Computed values

| Compound | Space group | Case | Functional | Remark | Result | lab value |
|---|---|---|---|---|---|---|
| Y2N | I41/amd | - | HSE | without LO-TO splitting | top zone-centre optical mode 366 cm⁻¹ | - |
| Al4NAs3 | Amm2 | +1% biaxial strain in the (010) plane | AM05 | doubtful: the average over energy may be far from the value at the Fermi level itself, and can even change the other way | density of states within about 0.2 eV of the Fermi energy 0.114 states/eV per atom | - |
| Au3AsTe4 | I-42m | - | v2-sregTM | - | density of states within about 0.2 eV of the Fermi energy 0.434 states/eV per atom | - |
| Pt4Ge4TeS3 | R3 | - | GGA-PBEsol | - | effective mass of electrons 0.43 m_0 | - |
| V4SnN2O | P-6m2 | constrained to the Ti4SnN2O lattice | HSE12s | - | density of states within about 0.2 eV of the Fermi energy 0.517 states/eV per atom | - |
| Na2YKI5Br | P1 | - | PET-OMat-S (machine-learned potential) | - | lowest ω_opt(Γ) (< 0 if imaginary) 30.86 cm⁻¹ | - |
| L12 CrNi3 | - | - | AM05 | - | net magnetization 0.54 μB/atom | - |
| ordered AlAs0.5Sb0.5 | R3m | - | GGA-PBEsol | - | transverse wave speed c_T in a polycrystalline solid 2.868 km s⁻¹; Debye temperature derived from elastic moduli 320.6 K | - |
| ordered Al0.5Ga0.5P0.25As0.5Sb0.25 | P1 | - | HSE | - | Γ-point frequency of the computational cell's topmost phonon branch 404.4 cm⁻¹; formation energy referenced to the I-4 phases of Ga4PAs2Sb and Al4PAs2Sb 2.995 meV atom⁻¹ | - |
| ordered GeS1.5Te0.5 | P3m1 | - | OFR2 | - | density of states within about 0.2 eV of the Fermi energy 0.368 states/eV per atom | - |
| chalcopyrite AgAlS2 | I-42d | -1% uniaxial strain along [001] | HSE | - | calculated E_g^dir 3.192 eV | unstrained AgAlS2 (I-42d): band gap 3.13 eV (single crystal, room-temperature gap) |
| tetragonal scheelite BiVO4 | - | - | CAM-B3LYP | - | lowest ω_opt(Γ) (< 0 if imaginary) -45.78 cm⁻¹ | - |
| BaGeAs2O8 | C2/m | biaxially strained by -3% in the (001) plane, cell otherwise fixed | r²SCAN | - | strain energy E_s 18.72 meV atom⁻¹; half-trace of the in-plane stress tensor (compression negative) -7.587 GPa | - |
| SrMgAu5 | I-4m2 | - | PET-MAD-S 1.6 (machine-learned potential) | without LO-TO splitting | top zone-centre optical mode 267 cm⁻¹ | - |
| MoAu6Al | P4/mmm | - | EAM (force field) | not the ground state | B_0 142 GPa | - |
| Ca2La4Pd3Pt3 | I4/mmm | - | HISS | - | calculated bandgap energy 0.00 eV | - |
| AgGa2BiSe2 | I-4m2 | - | PET-MAD-S 1.6 (machine-learned potential) | - | B_0 48 GPa | - |
| FeCu5Pt2 | I4/mmm | - | EAM (force field) | not the ground state | cell volume per atom 11.9 Å³ per atom | - |
| W | Ibam | - | EAM (force field) | doubtful: it relaxed to a cell whose proportions differ from the given one's by over 8% | cell volume per atom 17.1 Å³ per atom | W (Im-3m): volume 15.85 Å³/atom (298 K, diffraction) |
| Zr2Co2Cu | Immm | - | GGA-PBEsol | - | B_0 165 GPa | - |
| SrPtSi3 | I4mm | - | rev-vdW-DF2 | - | calculated bandgap energy 0.00 eV | - |
| ZrSc2Al9 | P-3m1 | - | HSEsol | - | calculated bandgap energy 0.00 eV | - |
| Cd2Al2Se3Te2 | P-3m1 | - | PBEsol+D3(BJ) | - | cell volume per atom 26.1 Å³ per atom | - |
| FeAsF6 | R-3 | - | GGA-PBEsol | not the ground state | lowest ω_opt(Γ) (< 0 if imaginary) 44.93 cm⁻¹ | - |